Calculated properties

B3LYP predicts that ZnBaP₂O₇ in P-1 has a unit-cell parameter a of 5.422 Å, a lattice parameter b of 7.634 Å, a unit cell dimension c of 7.665 Å, a unit cell angle ∠(b, c) of 102.89 °, a β angle of 94.35 ° and a lattice angle γ of 93.89 °. rev-vdW-DF2 predicts that In₆S₇ in P2₁/m has a theoretical band gap of 0.13 eV. Experiment gives it a band gap of 0.64 eV (single crystal, electrical conductivity and Hall coefficient against temperature). HSE06+D3 predicts that scheelite-type BaMoO4 in I41/a (remark: the highest of several in any direction) has a longitudinal optical phonon frequency at the Γ point of 946 1/cm. HSE06 with spin-orbit coupling predicts that cubic perovskite CaCsCl₃ in Pm-3m (structure from r2SCAN with the rVV10 vdW correction) has a theoretical band gap of 6.83 eV.